orthorhombic NiSiZr (Imm2)
functional: PBEsol
formation energy: -0.9 eV/atom

monoclinic Br6FeZr (C2/m), sulfur-on-bromine substitution (site 2 of 2), on 1 of 24 sublattice sites
functional: DD-r²SCANH
remark: doubtful
calculated widest DOS gap near the Fermi level E_F: 1.759 eV

La8PdSn2 (C2/m)
functional: HSE06
calculated E_g: 0.0 eV

SnPb2O4 (P1)
functional: mBJ
harmonic average of the effective mass of holes over crystal directions: 1.490 mₑ

Pb4CdSe2Te3 (Cm), I substituting for Se (next to 3 Cd and 3 Pb), 1 in 6
functional: r2SCAN
calculated widest DOS gap near the Fermi level E_F: 0.914 eV
calculated HOMO-LUMO gap: 0.000 eV

Fe3Ni2 (Pmna)
functional: PBEsol
lowest zone-center optical phonon frequency (negative if imaginary): 58.27 1/cm

monoclinic Co2O7P2 (C2/m), (110) facet, 15.0 Å thick
functional: r2SCAN
remark: doubtful: the cell isn't fully relaxed
largest atomic spin magnetic moment: 2.682 Bohr magnetons

Y6Zn5Al (Cmmm), neutral Zn vacancy (site 3 of 3), 36-atom cell
functional: r²SCAN+SOC
density of electronic states g(E) within roughly 0.4 eV on either side of the Fermi level: 0.760 states/eV per atom

cubic Cs2F6IrK (Fm-3m), cadmium-on-iridium substitution, on 1 of 4 sublattice sites
functional: PBEsol
remark: doubtful: the run may have ended in a false, metastable or unconverged electronic or spin state
largest atomic spin magnetic moment: 0.201 Bohr magnetons

triclinic ordered Ag2Se0.25Te0.75 (P1)
functional: MGGAC
calculated widest DOS gap near the Fermi level E_F: 0.557 eV
calculated HOMO-LUMO gap: 0.557 eV

SrMg2F6 (P-31m), (10-11) surface, 13.6 Å film
functional: PET-MAD-S 1.6 (machine-learned potential)
surface energy σ: 0.6 J m-2

rhombohedral Pb7S6Te (R-3m), selenium-on-tellurium substitution, on 1 of 4 sublattice sites
functional: HSEsol
calculated widest DOS gap near the Fermi level E_F: 0.683 eV
calculated HOMO-LUMO gap: 0.683 eV

Sr3CaS4 (P4/mmm), P substituting for S (next to 6 Sr), 1 in 16
functional: PBEsol
cell spin magnetic moment: 1 Bohr magnetons
largest atomic spin magnetic moment: 0.562 Bohr magnetons

monoclinic Pd5Zn6 (C2/m)
functional: PBEsol
remark: doubtful: it relaxed to a cell whose proportions differ from the given one's by over 8%
formation energy: -0.5 eV/atom

monoclinic NiYZn3 (P2_1/m), (100) facet, 12.1 Å thick
functional: HSE06
electron work function: 3.3 eV

monoclinic AlBiO6Sr2 (P2_1/c), neutral oxygen vacancy (site 2 of 3), 40-atom simulation cell, with respect to the elemental phases
functional: PBEsol
E_form: 2.0 eV

monoclinic C8Si5Ta3 (Pm), aluminum-on-silicon substitution (site 4 of 5), on 1 of 10 sublattice sites
functional: r²SCAN+SOC
remark: doubtful: it includes the strain energy of another functional's geometry
substitutional energy: -0.9 eV

SrTe (P63/mmc)
functional: SevenNet-l3i5 (machine-learned potential)
bulk modulus B: 30 GPa
expt.: SrTe (Fm-3m): bulk modulus = 40 GPa (powder, high-pressure X-ray diffraction)

Y5Sc3As8 (R-3m)
functional: HSE06
cell volume per atom: 23 Å3/atom

tetragonal FePd4Ru3Sc8 (I4/mmm)
functional: PBEsol
formation energy: -0.7 eV/atom

monoclinic BiHO6Se2 (Cc), two-dimensional crystal, 3-layer slab
functional: r²SCAN+D3(BJ)
cleavage energy: 0.4 J m-2

orthorhombic Nb2Pd2Pt (Cmcm)
functional: MS-B86bl
density of electronic states g(E) within roughly 0.4 eV on either side of the Fermi level: 0.707 states/eV per atom

monoclinic GeIn2Na2Se6 (Cc)
functional: HSE06
calculated widest DOS gap near the Fermi level E_F: 2.492 eV
calculated HOMO-LUMO gap: 2.492 eV
expt.: optical gap = 2.47 eV (at an unstated temperature)

Sr4NbSb3O14 (Cm)
functional: r2SCAN
density: 5.550 g/cm^3
average nearest-neighbor distance ⟨d_NN⟩: 2.041 Å
lattice constant a: 27.45 Å
b-axis length: 3.954 Å
lattice parameter c: 5.694 Å
conventional-cell β: 90.03 degrees